{"compound": "CH7P7O4", "space_group": "Pc", "system": "+1% biaxial strain in the (100) plane", "method": "HSE06+D3", "CBM effective mass [m_0]": 2.42}
{"compound": "MgSc2SiS6", "space_group": "R-3, no. 148", "method": "DFT-PBEsol", "bulk modulus [GPa]": 67}
{"compound": "tetragonal dimolybdenum boride", "method": "SG4", "cell volume per atom [Å3/atom]": 12.0, "experimental value": "volume = 12.15 Å³/atom (diffraction)"}
{"compound": "L21 TiRu2Ga", "method": "DFT (r2SCAN)", "c44 [GPa]": 111.5, "ν_VRH": 0.312, "vL (polycrystal) [km s⁻¹]": 6.197, "vt (polycrystal) [km s⁻¹]": 3.242, "Debye temperature from elastic wave velocities [K]": 448.4}
{"compound": "C8H7BrO2", "space_group": "P-1, no. 2", "system": "under 2 GPa", "method": "r2SCAN+D4", "cell volume per atom [Å3/atom]": 9.3, "experimental value": "C8H7BrO2 (P-1) at ambient pressure: volume = 10.70 Å³/atom (173 K, diffraction)"}
{"compound": "Ti3Ir", "space_group": "P4/mmm, no. 123", "method": "DFT (r2SCAN)", "calculated density [g/cm^3]": 9.027, "mean nearest-neighbour (NN) spacing [Å]": 2.718, "a-axis lattice constant [Å]": 4.485, "lattice parameter c [Å]": 3.071, "minimum nearest-neighbour distance for Ir [Å]": 2.718}
{"compound": "In5GaAs3Sb3", "space_group": "P3m1, no. 156", "method": "DFT (r2SCAN)", "E_form [eV atom⁻¹]": -0.27}
{"compound": "BaSrZr2O6", "space_group": "I-42m, no. 121", "method": "DFT-PBEsol", "remark": "doubtful", "harmonic mean of the directional hole effective masses [m_0]": 2.408}
{"compound": "Ba6Tc2N6O", "space_group": "R-3", "method": "PET-OMat-S (machine-learned potential)", "shear modulus (VRH average) [GPa]": 23.68, "Young's modulus E in the Hill approximation [GPa]": 59.92, "c11 [GPa]": 92.31, "c12 [GPa]": 28.39, "c13 [GPa]": 22.11, "c33 [GPa]": 61.63}
{"compound": "FeInPb", "space_group": "Ima2", "method": "DFT-PBEsol", "calculated density [g/cm^3]": 10.63, "mean nearest-neighbour (NN) spacing [Å]": 2.747, "a-axis lattice constant [Å]": 5.278, "cell parameter along the b axis [Å]": 6.697, "lattice parameter c [Å]": 6.682, "average In-site bond length (15 nearest neighbors) [Å]": 3.231}
{"compound": "Ca6SnSiO2", "space_group": "P4/mmm, no. 123", "method": "BLYP", "computed VBM–CBM gap [eV]": 0.00}
{"compound": "Ru6AlSi", "space_group": "P4/mmm, no. 123", "method": "r2SCAN-L", "cell volume per atom [Å3/atom]": 13.7}
{"compound": "HfPtVS6", "space_group": "P-31c", "method": "PET-OMat-S (machine-learned potential)", "remark": "doubtful: it includes the strain energy of another functional's geometry", "total-energy difference E − E(ordered P312) [meV per atom]": -0.999}
{"compound": "CaZrSO6", "space_group": "P312, no. 149", "method": "hybrid DFT (HSE06)", "cell volume per atom [Å3/atom]": 12.0}
{"compound": "Ti3S5Te", "space_group": "P31m", "method": "rev-vdW-DF2", "D(E) averaged from about 0.2 eV below to about 0.2 eV above EF [states/eV per atom]": 0.275, "shear modulus (VRH average) [GPa]": 25.60, "Young's modulus E in the Hill approximation [GPa]": 61.38, "c11 [GPa]": 119.3, "c12 [GPa]": 22.35, "c13 [GPa]": 10.55}
{"compound": "Ir2NiCu2Al5", "space_group": "Cm, no. 8", "system": "(010)-plane biaxial strain: +3%", "method": "DFT (r2SCAN)", "longest Cu–neighbour distance in the first coordination sphere [Å]": 2.901, "relative change in the (010) interplanar spacing [%]": -1.333}
{"compound": "CrRuFe2", "space_group": "P4/mmm, no. 123", "system": "+2.4% strain along the [110] axis, no transverse cell relaxation", "method": "PBEsol+DMFT", "computed VBM–CBM gap [eV]": 0.00}
{"compound": "Pt5InGe", "space_group": "P4/mmm, no. 123", "method": "MACE-MPA-0 (machine-learned potential)", "frequency of the lowest Γ-point optical mode (negative values denote imaginary frequencies) [1/cm]": 61.53}
{"compound": "alpha-krypton(II) fluoride", "space_group": "I4/mmm, no. 139", "system": "under 1 GPa", "method": "DFT (LDA)", "frequency of the lowest Γ-point optical mode (negative values denote imaginary frequencies) [1/cm]": 168.7}
{"compound": "HfTiGe", "space_group": "P4/nmm, no. 129", "method": "DFT (r2SCAN)", "cell volume per atom [Å3/atom]": 17.6}
{"compound": "Mg3PtAg2", "space_group": "P4/mmm, no. 123", "method": "SevenNet-0 (machine-learned potential)", "bulk modulus [GPa]": 74}
{"compound": "CoNi2AuIn2", "space_group": "P-4m2, no. 115", "method": "MACE-MPA-0 (machine-learned potential)", "remark": "not the ground state", "E_form [eV atom⁻¹]": 0.06}
{"compound": "NbAg2", "space_group": "Immm", "system": "on the lattice of NbPt2", "method": "revTPSS", "D(E) averaged from about 0.2 eV below to about 0.2 eV above EF [states/eV per atom]": 0.697, "mean carrier speed at the Fermi energy [10⁵ m/s]": 3.762}
{"compound": "CdI2-type titanium(IV) telluride", "system": "uniaxial strain ε = +0.5% along [11-20]", "method": "rVV10", "D(E) averaged from about 0.2 eV below to about 0.2 eV above EF [states/eV per atom]": 0.521, "mean carrier speed at the Fermi energy [10⁵ m/s]": 3.702, "energy difference ΔE with respect to the unstrained lattice [meV per atom]": 0.143, "uniaxial stress (tension positive) [GPa]": 0.315}